Computed values

Task: estimate the DFT-r2SCAN result for palladium at the copper position in cubic TaRhCu4 intermetallic (No. 216) (dopant: Pd, 3.12%).
Answer: density of states N(E) averaged over approximately EF ± 0.4 eV 0.394 states/eV per atom

Task: estimate the DFT-r2SCAN result for the (100) facet of orthorhombic ScMo5 intermetallic (No. 65) (11.1 Å thick layer).
Answer: WF 4.39 eV

Task: estimate the MS-PBEl result for Lu substituting for Sc in ScZr3Co8 (R3m) (1 in 4).
Answer: density of states N(E) averaged over approximately EF ± 0.4 eV 1.210 states/eV per atom

Task: estimate the DFT-HSE06 result for a neutral H interstitial in Fr2PdH6 (Fm-3m) (36-atom cell) (remark: doubtful: two programs disagree under PBEsol).
Answer: maximum atom-resolved spin moment 0.883 Bohr magnetons

Task: estimate the DFT-r2SCAN result for a neutral titanium-on-zirconium antisite defect (4-fold site) in monoclinic zirconium titanium nitride Zr2TiN2 (No. 12) (30-site supercell).
Answer: density of states N(E) averaged over approximately EF ± 0.4 eV 0.427 states/eV per atom

Q: What does optPBE-vdW give for the (001) facet of orthorhombic barium nickel germanide BaNiGe (No. 64) (7.7 Å thick layer) (remark: doubtful: it includes the strain energy of another functional's geometry)?
A: The surface energy γ is 1.03 J m⁻².

Task: estimate the DFT-PBEsol result for the (010) surface of NbVO5 (P21/m) (5.5 Å film).
Answer: electron affinity χ 4.97 eV

Q: What does r2SCAN+rVV10 give for C substituting for N in P4N3Cl11 (R3) (1 in 6)?
A: The theoretical largest energy gap near the Fermi level is 2.282 eV and the theoretical E_LUMO − E_HOMO is 0.923 eV.

Task: estimate the r2SCAN+rVV10 result for the (001) facet of orthorhombic Ta6Mo5Co intermetallic (No. 71) (13.5 Å thick layer).
Answer: WF 4.82 eV

Q: What does HSE12s give for titanium at the niobium position in a sheet of NbAsSe5 (1 of 4 replaced)?
A: The density of states N(E) averaged over approximately EF ± 0.4 eV is 0.273 states/eV per atom.

Task: estimate the r2SCAN0 result for Ca3NiMnO6 (R-3c) (remark: not the ground state).
Answer: maximum atom-resolved spin moment 2.951 Bohr magnetons and median optical transition energy E_med 10.71 eV
In the lab, it shows an ordered moment of 2.2 μB (for Mn, neutron powder diffraction).

Task: estimate the PET-OMAD-S (machine-learned potential) result for hexagonal Sc2AuAl3 intermetallic (No. 194).
Answer: mean atomic volume 17.5 Å3/atom

Task: estimate the DFT-HSE06 result for orthorhombic silver tin telluride Ag2SnTe3 (No. 43).
Answer: theoretical min. direct gap 0.212 eV

Task: estimate the HSE12s result for the (010) facet of orthorhombic GeSiCSn (No. 25) (9.4 Å thick layer).
Answer: WF 4.52 eV

Q: What does DFT-r2SCAN give for aluminum at the silicon position (site 4 of 4) in trigonal HfSi2C3 (No. 156) (dopant: Al, 6.25%) (remark: doubtful: the moment doesn't fit the electron count, so bands are partly filled on this k-mesh)?
A: The net magnetic moment of the simulation cell (spin only) is 0.748 Bohr magnetons and the maximum atom-resolved spin moment is 0.077 Bohr magnetons.

Q: What does DFT-r2SCAN give for the (100) facet of tetragonal Mg4PtCu intermetallic (No. 97) (9.6 Å thick layer)?
A: The WF is 3.36 eV.

Task: estimate the DFT-r2SCAN result for the (001) facet of monoclinic CoNi5 intermetallic (No. 10) (12.0 Å thick layer).
Answer: WF 4.87 eV

Q: What does BEEF-vdW give for the (110) facet of orthorhombic CdCu2SiS2Se2 (No. 42) (8.3 Å thick layer)?
A: The ionization potential is 5.73 eV.

Q: What does r2SCAN+SOC give for Au substituting for Pt in Pt2Cu3 (P42/m) (1 in 12)?
A: The substitutional energy is 0.15 eV.

Q: What does DFT-r2SCAN give for the (101) facet of tetragonal Ta3IrRh2 intermetallic (No. 123) (8.3 Å thick layer)?
A: The density of states N(E) averaged over approximately EF ± 0.2 eV is 0.889 states/eV per atom.

Task: estimate the BEEF-vdW result for a sheet of monoclinic PtSSe (No. 12) (4 layers thick).
Answer: electron affinity χ 5.01 eV

Task: estimate the r2SCAN+rVV10 result for trigonal yttrium copper phosphide YCu3P2 (No. 164).
Answer: mean atomic volume 14.7 Å3/atom

Q: What does DFT-PBEsol give for barium at the rubidium position in cubic rubidium lithium aluminum hydride Rb2LiAlH6 (No. 225) (1 of 8 replaced) (remark: doubtful)?
A: The net magnetic moment of the simulation cell (spin only) is 0.443 Bohr magnetons and the maximum atom-resolved spin moment is 0.009 Bohr magnetons.

Task: estimate the DFT-r2SCAN result for tin at the vanadium position in L12 Rh3V (1 of 8 replaced).
Answer: density of states N(E) averaged over approximately EF ± 0.4 eV 0.683 states/eV per atom

Q: What does DFT-HSE06 give for Ge substituting for Si in FeAl3Si2 (Pbcn) (1 in 8)?
A: The substitutional energy is 0.23 eV.

Task: estimate the DFT (LDA) result for germanium at the arsenic position in tetragonal Sc4AsS4 (No. 87) (1 of 4 replaced) (remark: doubtful: it includes the strain energy of another functional's geometry).
Answer: substitutional energy 1.61 eV

Q: What does PET-OMat-S (machine-learned potential) give for monoclinic ordered Ge0.5Si3.5C (No. 8)?
A: The mean atomic volume is 16.5 Å3/atom.

Q: What does DD-r2SCANH give for ruthenium at the germanium position (site 5 of 6) in monoclinic germanium(IV) sulfide (No. 7) (1 of 12 replaced)?
A: The theoretical largest energy gap near the Fermi level is 2.539 eV and the theoretical E_LUMO − E_HOMO is 2.539 eV.
In experiments on undoped GeS2 (amorphous), the optical gap is 3.07 eV.

Task: estimate the DFT-PBEsol result for As substituting for S in MgCd2HgS4 (I-42m) (1 in 16) (remark: doubtful).
Answer: substitutional energy 2.33 eV

Q: What does DFT-r2SCAN give for the (11-20) facet of rhombohedral cesium potassium cadmium phosphide Cs2K2CdP2 (No. 166) (8.6 Å thick layer)?
A: The ionization potential is 2.64 eV.

Task: estimate the DFT-HSE06 result for the (11-20) facet of hexagonal HfTiPd4Al2 intermetallic (No. 187) (4.2 Å thick layer) (remark: doubtful: it includes the strain energy of another functional's geometry).
Answer: surface energy γ 1.79 J m⁻²

Q: What does DFT-r2SCAN give for orthorhombic ordered Ta0.5Nb2.5Cd2 (No. 65)?
A: The mass density is 9.456 g/cm³, the nearest-neighbor distance averaged over all atoms is 2.859 Å, the unit-cell edge length a is 4.791 Å, the cell length b is 16.76 Å, the c-axis length is 4.791 Å and the average nearest-neighbor distance around Ta (CN = 8) is 2.789 Å.